Calculated properties

Formula & Space group & System & Functional & Result & measured \\
\hline
cubic Cs$_{2}$ScGaCl$_{6}$ & Fm$\bar{3}$m & - & r²SCAN+rVV10 & density 3.26 g/cm³; energy above competing phases 58 meV/atom; cohesive energy 3.84 eV/atom & - \\
BiAlO4 & I41md & - & DFT (r2SCAN) & formation energy -1.84 eV/atom & - \\
cubic Mg$_{3}$SbCl$_{3}$ & Pm$\bar{3}$m & - & r²SCAN+rVV10 & magnetic moment 0.00 μB/atom & - \\
HfAuSn & P63mc & - & DFT (r2SCAN) & volume 20.7 Å³/atom & - \\
rhombohedral PbCO$_{3}$ & R3m & gap: HSE06, wavelength: 589, thickness: 500 & PBE with spin-orbit coupling, by independent particles and with the shift to HSE06's gap & electronic permittivity by independent particles with spin-orbit coupling 4.22 & - \\
tetragonal LiPdH & P4/mmm & - & DFT (r2SCAN) & phonon-limited resistivity at 300 K along the best direction 8.31 μΩ cm; ratio of the highest to the lowest resistivity by direction 1.49; phonon-limited resistivity at 77 K by Ziman's formula in r2SCAN 0.76 μΩ cm; rise of the phonon-limited resistivity with temperature at 300 K in r2SCAN 0.504 % per K; Drude lifetime of the electrons at 300 K in r2SCAN 13.3 fs; plasma energy in r2SCAN 5.87 eV & - \\
cubic PdHg$_{4}$ & Im$\bar{3}$m & - & r²SCAN, from the optical spectrum & plasma energy of the free electrons 4.11 eV & - \\
hexagonal Zr$_{4}$Te$_{3}$S & P$\bar{6}$m2 & - & DFT (r2SCAN) & formation energy -1.20 eV/atom & - \\
orthorhombic CaPdCd$_{2}$ & Pnma & - & DFT (r2SCAN) & density 6.90 g/cm³; energy above competing phases -15 meV/atom; cohesive energy 2.61 eV/atom; states at Fermi level 0.48 per eV per atom & - \\
trigonal NiAgSn$_{2}$ & P$\bar{3}$m1 & - & DFT-PBEsol & phonon-limited resistivity at 300 K along the best direction 7.15 μΩ cm; ratio of the highest to the lowest resistivity by direction 2.38; phonon-limited resistivity at 77 K by Ziman's formula 1.69 μΩ cm; rise of the phonon-limited resistivity with temperature at 300 K 0.35 % per K; Drude lifetime of the electrons at 300 K 13.4 fs; plasma energy in PBEsol 6.42 eV & - \\
Pd3In & Pmma & - & DFT (LDA) & calculated band gap 0.00 eV & - \\
hexagonal Tm$_{2}$PdSi$_{3}$ & P6/mmm & - & DFT (r2SCAN) & highest vibration at Γ, without the longitudinal shift 492 cm⁻¹; lowest optical vibration 85 cm⁻¹; root-mean-square frequency of the vibrations 246 cm⁻¹ & - \\
tetragonal CsHfIO$_{6}$ & P4$_{1}$22 & - & r²SCAN+rVV10 & volume 15.8 Å³/atom & - \\
Ba2CaTi3O9 & Cmm2 & - & DFT (r2SCAN) & calculated band gap 2.34 eV & - \\
triclinic Nb$_{3}$Ni$_{2}$Rh$_{4}$B$_{6}$ & P1 & - & DFT (r2SCAN) & magnetic moment 0.00 μB/atom & - \\
Ruddlesden-Popper SrLa2Al2O7 & I4/mmm & - & hybrid DFT (HSE06) & calculated least direct gap 4.68 eV & - \\
YCdSn & I4/mmm & - & DFT (r2SCAN) & resistivity at 300 K of a square wire 8 nm wide in r2SCAN 36.2 μΩ cm & - \\
HfZrBr2Cl2 & P-6m2 & temperature: 300 & Boltzmann equation in PET-MAD (on a structure that the potential relaxed and DFT didn't) & free path beyond which half of the heat is carried at 300 K by the Boltzmann equation in a learned potential 69.5 nm & - \\
hexagonal YPtSb & P6$_{3}$mc & - & PBEsol, Reuss's bound at 300 K & Reuss bulk modulus at 300 K by PBEsol 97.6 GPa & - \\
orthorhombic Tb$_{2}$Pd$_{3}$CuP$_{4}$ & C222 & - & DFT (r2SCAN) & volume 16.1 Å³/atom & - \\
trirutile MgTa$_{2}$O$_{6}$ & - & - & hybrid DFT (HSE06) & volume 11.4 Å³/atom & volume = 11.38 Å³/atom (diffraction) \\
rhombohedral Ca$_{2}$PbMoO$_{6}$ & R3 & - & DFT (r2SCAN) & formation energy -2.50 eV/atom & - \\
tetragonal Ba$_{2}$Bi & I4/mmm & - & DFT-PBEsol & volume 42.9 Å³/atom & - \\
cubic CoNiBeAl & F$\bar{4}$3m & - & a learned potential, which relaxed it where DFT didn't & volume, as a learned potential alone relaxes it 10.25 Å³ per atom; formation energy, as a learned potential alone relaxes it -0.466 eV per atom; energy above rivals, as a learned potential alone relaxes it 65 meV per atom & - \\